* platinum disulfide (space group Pbca, #61), atomically thin sheet, 1 monolayer: sX-LDA theoretical E_gap 2.63 eV; vs experiment: PtS2 (1T layered, P-3m1): band gap 1.03 eV (few layers, film, 3.8 nm, 77 K, STS)
* C2 Ta2 V1, thin film exposing the (11-20) face, ca. 9 Å thick, in the ordered crystal's own setting, outermost Ta sites occupied by Nb: r²SCAN theoretical E_gap 0.00 eV
* ZrMnRhGe (space group F-43m): HSE06 theoretical E_gap 0.94 eV
* V3Te2 (space group I4/mmm), sheet, 3 layers: HSE06+D3(BJ) theoretical E_gap 0.00 eV
* Cs2MgCl4 (space group I4/mmm): N12-SX theoretical E_gap 6.31 eV
* LaAgSe2O8 (space group P-3m1): SCAN theoretical E_gap 2.50 eV
* Cd3Hg2Se3S2 (space group Cm): HSE06 theoretical E_gap 0.95 eV
* FePtCu3 (space group Cm): r²SCAN theoretical E_gap 0.00 eV
* Ag1 Al1 Ba1 H6 (space group F-43m, #216): r²SCAN theoretical E_gap 0.00 eV
* IrRh4, (110) film, about 8 Å thick ({210} on the underlying cubic axes): HSE12s theoretical E_gap 0.00 eV
* Al1 Co1 Ir1 Ti1 (110) (space group P4mm, #99), 8.5 Å thick film: PBEsol theoretical E_gap 0.00 eV
* Zr2GaC (space group R3m): r²SCAN theoretical E_gap 0.00 eV